formula; symmetry; system; theory; remark; result; observed
trigonal intermetallic BaPb₂; #164; -; DFT-HSE06; without LO-TO splitting; highest-frequency Γ mode without LO–TO splitting 108 cm⁻¹; -
triclinic hafnium niobium vanadium sulfide Hf₂NbV₅S₁₂; #1; (001) biaxial strain, ε = +3.6%; DFT-HSE06; -; "maximum distance from Nb to its first-shell neighbors 2.911 angstrom; out-of-plane strain normal to (001) -1.529 %"; -
tetragonal Cd₂PAt; #122; -; DFT (LDA); -; calculated lowest direct bandgap 0.559 eV; -
CuHg2InSe4; I-4; -; DFT-r2SCAN; -; average volume per atom 26.9 A^3/atom; -
rhombohedral Al₅B₂P₂Sb₅; #160; -; PET-MAD-S 1.6 (machine-learned potential); -; "shear modulus (VRH average) 33.56 GPa; E_VRH 85.92 GPa; C11 102.3 GPa; C12 45.00 GPa; C13 36.09 GPa; C33 152.3 GPa"; -
cotunnite (PbCl2); Pnma; at 4 GPa; DD-r2SCANH; -; calculated bandgap 5.24 eV; PbCl2 (orthorhombic, Pnma) at ambient pressure: band gap = 4.88 eV (298 K)
CuIrS2; P21/m; -; DFT-r2SCAN; -; average volume per atom 18.3 A^3/atom; -
hexagonal intermetallic Pt₂Cu₃Al₃; #189; -; DFT-PBEsol; -; "lowest q = 0 optical phonon frequency ν_opt (minus sign if imaginary) 76.57 cm⁻¹; basal-plane resistivity due to electron-phonon scattering at 300 K 10.73 uOhm cm; phonon-limited resistivity along the c axis at 300 K 13.70 uOhm cm; electron-phonon coupling constant λ 0.316; conduction-electron mean free path at 300 K 13.30 nm"; -
antiperovskite Mn₃HgN; -; -; DFT-HSE06; not the ground state; magnetic moment per atom 2.42 μB per atom; -
cubic Hf₃RuCN₃; #221; -; DFT-PBEsol; -; average volume per atom 11.2 A^3/atom; -
monoclinic Cu₂CdSnSeTe₃; #8; -; DFT-PBEsol; -; Debye temperature from elastic constants 199.2 K; -
monoclinic lanthanum gallium copper oxide La₂GaCu₃O₆; #12; -; DFT-PBEsol; doubtful: it relaxed to a cell whose proportions differ from the given one's by over 8%; "hole effective mass (harmonic mean over directions) 2.556 m_0; Γ-point frequency of the computational cell's topmost phonon branch 665.6 cm⁻¹; ΔH_mix relative to LaCuO₂ (R-3m) and GaCuO₂ (R-3m) 92.89 meV per atom"; -
orthorhombic barium vanadium oxide BaV₂O₆; #55; -; DFT-HSE06; -; calculated bandgap 3.53 eV; -
tetragonal intermetallic Nb₇Ir; #139; in the unit cell of V₇Ir; DFT-PBEsol; -; density of states within about 0.2 eV of the Fermi energy 0.574 states/eV per atom; -
cubic intermetallic ScZrRuPt; #216; -; DFT-HSE06; -; calculated bandgap 0.00 eV; -
cubic intermetallic HfPtCuIn; #216; -; DFT-HSE06; -; "density of states within about 0.2 eV of the Fermi energy 0.222 states/eV per atom; average v_F 5.723 10⁵ m/s"; -
W5NbAl2; P-4m2; -; DFT-r2SCAN; -; density of states within about 0.2 eV of the Fermi energy 0.289 states/eV per atom; -
orthorhombic Y₄AsP₂Te; #65; -; MACE-MPA-0 (machine-learned potential); -; average volume per atom 24.9 A^3/atom; -
tetragonal Sr₂HfO₃F₂; #129; -; DFT-HSE06; -; calculated lowest direct bandgap 5.715 eV; -
tetragonal intermetallic BaSr₂Cd; #139; -; PET-OMat-S (machine-learned potential); -; average volume per atom 47.2 A^3/atom; -
orthorhombic CdAlAsO; #29; -; DFT-r2SCAN; -; average volume per atom 18.9 A^3/atom; -
Hf2InC MAX phase; P63/mmc; at 16 GPa; DFT-PBEsol; -; bulk resistivity at room temperature 10.5 uOhm cm; Hf2InC (211 MAX phase, P63/mmc) at ambient pressure: resistivity = 55 μΩ cm (300 K)
tetragonal scandium sulfide Sc₂S; #129; +1.5% biaxial strain in (100), no Poisson relaxation; r2SCAN+D3(BJ); -; "density of states within about 0.2 eV of the Fermi energy 0.715 states/eV per atom; elastic strain energy 4.958 meV per atom; average of the two in-plane principal stresses (tension taken as positive) 2.525 GPa"; -
tetragonal Ga₃P₂Sb; #119; (001) biaxial strain, ε = +0.8%; DFT-PBEsol; -; calculated bandgap 0.41 eV; Ga3P2Sb (alloy, F-43m): band gap = 1.65 eV (film)